1. CaMgSi in Pnma, (010) surface, 11.0 Å film: DFT-HSE06 ionization potential 3.6 eV
2. tungsten disulfide, sheet: DFT-r2SCAN ionization potential 5.9 eV
3. titanium dioxide(B) in C2/m, (001) slab, thickness t = 12.5 Å: DFT-PBEsol (remark: doubtful: the k-points may have missed a band edge, or a crossing of bands) ionization potential 7.0 eV; vs experimental value: TiO2 (P42/mnm): ionisation energy 7.57 eV (single crystal, (001) face, UPS work function plus XPS valence-band edge)
4. Ca2SeTe in R-3m, (11-20) surface, 4.4 Å film: DFT (LDA) ionization potential 4.8 eV
5. rutile tin dioxide, (110) slab, thickness t = 6.7 Å: HSE06@PBE ionization potential 9.1 eV; vs experimental value: SnO2 (rutile, P42/mnm): ionisation energy 8.5 eV
6. ordered Cd0.5Zn0.5O in Cm, (010) slab, thickness t = 8.5 Å: DFT (LDA) ionization potential 6.1 eV
7. HgGeSe2 in Pmn21, (100) surface, 7.8 Å film: DFT-PBEsol ionization potential 5.4 eV
8. Hg2Zn3S4Se in R3m, (11-20) surface, 4.0 Å film: DFT-PBEsol ionization potential 5.8 eV
9. CuRbBr3 in Pbcn, (010) slab, thickness t = 6.1 Å: DFT-PBEsol (remark: not the ground state) ionization potential 4.9 eV
10. rucklidgeite (Bi2PbTe4) in R-3m, sheet, layer count 1: r²SCAN+rVV10 ionization potential 5.6 eV
11. 3C-gallium phosphide, (110) slab, thickness t = 11.5 Å: LAK ionization potential 5.7 eV; vs experimental value: ionisation energy 5.95 eV ((110) face)
12. MoSSe in P-3m1, sheet, thickness of 2 layers: PBE+D3(BJ) ionization potential 4.6 eV
13. diamond cubic silicon in Fd-3m, (110) slab, H-terminated 5.8 Å slab: DFT-PBEsol ionization potential 4.8 eV
14. SnSb2S2Te2 in R3m, sheet, layer count 1: DFT (LDA) (remark: doubtful) ionization potential 5.4 eV
15. Al2NP in P3m1, (11-20) slab, thickness t = 6.9 Å: DFT (LDA) ionization potential 5.4 eV
16. MoSeTe, sheet: DFT-PBEsol (remark: doubtful) ionization potential 5.5 eV
17. sudovikovite (platinum diselenide), sheet, layer count 1: optB88-vdW ionization potential 5.8 eV
18. ordered Cd0.6Hg0.4S0.8Se0.2 in R3m, (11-20) slab, thickness t = 8.5 Å: PBE0 ionization potential 6.7 eV
19. CdHgSe2 in P3m1, (11-20) surface, 8.7 Å film: DFT-PBEsol ionization potential 5.6 eV
20. ordered Hf0.5Zr0.5C in R-3m, (10-10) slab, thickness t = 3.8 Å: DFT-PBE ionization potential 3.5 eV
21. ordered Cd0.5Zn0.5Se0.5Te0.5 in R3m, (11-20) slab, thickness t = 10.9 Å: DFT-r2SCAN ionization potential 5.7 eV
22. tetragonal thallium indium diselenide in I4/mcm, (101) slab, thickness t = 7.8 Å: DFT-PBE ionization potential 4.9 eV
23. AsSbSe2Te in R3m, sheet, thickness of 3 layers: DFT (LDA) (remark: doubtful) ionization potential 5.3 eV
24. ordered Zr0.75Ti0.25Se2, sheet: DFT-HSE06 ionization potential 5.8 eV